Computed values

Ga5P3As2(100) slab (Imm2, #44), 7.8 Å slab | LDA+SOC | calculated bandgap: 1.1 eV [measured: bulk GaAs0.4P0.6 (alloy, F-43m): band gap 2.1 eV (300 K)]
YCo2BGe, film, in (100) orientation,, with a thickness of about 7 Å, orientation given in the ordered crystal's own axes | DFT-HSE06 | calculated bandgap: 0.0 eV
orthorhombic BiMnO3(001) slab, 8.1 Å slab | DFT-r2SCAN | calculated bandgap: 0.0 eV [measured: bulk BiMnO3 (monoclinic distorted perovskite, C2/c): band gap 0.9 eV (powder, soft X-ray emission and absorption)]
Sn3SiO8 (C222, #21) | B1WC | calculated bandgap: 3.3 eV
Sc6IrCo5 (Cmmm) | DFT-PBEsol | calculated bandgap: 0.0 eV
Tl2TeCl4I2 (I4/m, #87) | ωB97X | calculated bandgap: 6.4 eV
TaNbNiSi2 (Cm) | BEEF-vdW | calculated bandgap: 0.0 eV
MnHfSb2 (P-3m1), (10-10) surface, 13.7 Å film | HSE12 | calculated bandgap: 0.0 eV